First-principles data

GGA-PBE predicts that the (100) surface of BaCuCoAs2 (I-4m2) (4.1 Å film) has a work function Φ of 4.26 eV.
GGA-PBEsol gives orthorhombic Ru₂CoNi₃Al₆(010) (Cmmm) (t_film = 6.2 Å) a work function Φ of 4.78 eV.
GGA-PBE gives the (010) surface of IrSbS (Pmn21) (9.8 Å film) a work function Φ of 4.34 eV.
PBE+D3(BJ) gives an ultrathin sheet of monoclinic NbMoS₄ (C2/m) (1L) a work function Φ of 6.02 eV.
r²SCAN gives the (11-20) surface of TiMoN2 (P-6m2) (7.0 Å film) a work function Φ of 3.32 eV.
DFT-LDA predicts that orthorhombic CoNiGeSi(010) (Pmn2₁) (t_film = 15.9 Å) has a work function Φ of 4.71 eV.
GGA-PBE predicts that alpha-Hf(101̄0) (t_film = 8.2 Å) has a work function Φ of 3.86 eV. Experimentally, Hf (P63/mmc) has a work function of 3.65 eV.
GGA-PBE gives a film with its surfaces parallel to the (100) planes of NbMo₅ (thickness ≈ 8 Å, indexed as {111} in the underlying cubic cell, W substituted for the outermost Mo) a work function Φ of 4.15 eV.
GGA-PBE gives a (101)-oriented surface of khatyrkite (Al₂Cu) (t_film = 5.7 Å) a work function Φ of 4.43 eV.
GGA-PBEsol gives a film with its surfaces parallel to the (110) planes of Fe (t ≈ 11 Å, outermost Fe atoms replaced with Pd) (remark: doubtful) a work function Φ of 4.80 eV.
GGA-PBE predicts that the (010) surface of V2NbTa2C5 (Immm) (6.6 Å film) has a work function Φ of 3.71 eV.
DFT-LDA gives rhombohedral HfTiC(112̄0) (R3m) (t_film = 6.3 Å) a work function Φ of 2.96 eV.
GGA-PBEsol predicts that monoclinic HfTiGe₂Si₂(100) (C2) (t_film = 4.4 Å) has a work function Φ of 4.28 eV.
DFT-LDA gives cubic CdSe(110) (Fm3̄m) (t_film = 8.0 Å) a work function Φ of 5.16 eV.
RPBE gives orthorhombic AuCuSn₈(010) (C222) (t_film = 5.9 Å) a work function Φ of 3.58 eV.
GGA-PBEsol predicts that hexagonal TiSe(101̄0) (P6₃/mmc) (t_film = 11.6 Å) has a work function Φ of 3.95 eV.
GGA-PBE gives substitutional chlorine on the sulfur site in a sheet of WSSe (site fraction 1/12) (remark: doubtful) a work function Φ of 3.62 eV.
AM05 gives monoclinic Hf₂TaNbC₄(010) (C2/m) (t_film = 4.8 Å) a work function Φ of 3.54 eV.
GGA-PBEsol gives hexagonal TaN(101̄0) (P6₃/mmc) (t_film = 7.5 Å) a work function Φ of 4.42 eV. When TaN (phase not stated) is measured, the work function is 4.3 eV (film, approximate, gate metal).
GGA-PBE predicts that hexagonal La₂ScFeO₆(112̄0) (P6̄m2) (t_film = 5.7 Å) (remark: not the ground state) has a work function Φ of 2.63 eV.
WC predicts that a film with its surfaces parallel to the (100) planes of WP (slab thickness of about 8 Å) has a work function Φ of 5.24 eV.
GGA-PBEsol predicts that delta′-Ti₂N(110) (t_film = 4.4 Å) has a work function Φ of 3.33 eV.
GGA-PBEsol predicts that the (100) surface of CoNi6 (C2/m) (5.0 Å film) has a work function Φ of 4.79 eV.
GGA-PBE predicts that tetragonal LaMn₂Si₂(101) (I4/mmm) (t_film = 3.8 Å) has a work function Φ of 4.62 eV.
DFT-LDA gives rhombohedral NiAl(112̄0) (R3̄m) (t_film = 8.1 Å) a work function Φ of 4.36 eV. Measurements on NiAl (CsCl structure (B2), Pm-3m) find a work function of 4.81 eV ((110) face, photoemission low-energy cutoff).
RPBE gives rhombohedral RhPt(112̄0) (R3̄m) (t_film = 5.5 Å) a work function Φ of 4.96 eV.
SCAN gives V₂AlC MAX phase(112̄0) (t_film = 4.3 Å) a work function Φ of 4.22 eV.
GGA-PBE predicts that orthorhombic HfWO₄(010) (Pmmm) (t_film = 3.4 Å) has a work function Φ of 4.61 eV.
GGA-PBEsol predicts that orthorhombic WMoSi₄(010) (Cmmm) (t_film = 11.7 Å) has a work function Φ of 4.59 eV.
GGA-PBE predicts that the (10-10) surface of KBiS2 (R-3m) (6.0 Å film) has a work function Φ of 3.03 eV.
GGA-PBEsol predicts that the (100) surface of Ti2CSi (Imm2) (5.9 Å film) has a work function Φ of 4.14 eV.
r²SCAN gives a neutral S vacancy (site 2 of 3) in a sheet of PdNb2S6 (27-atom cell) a work function Φ of 5.75 eV.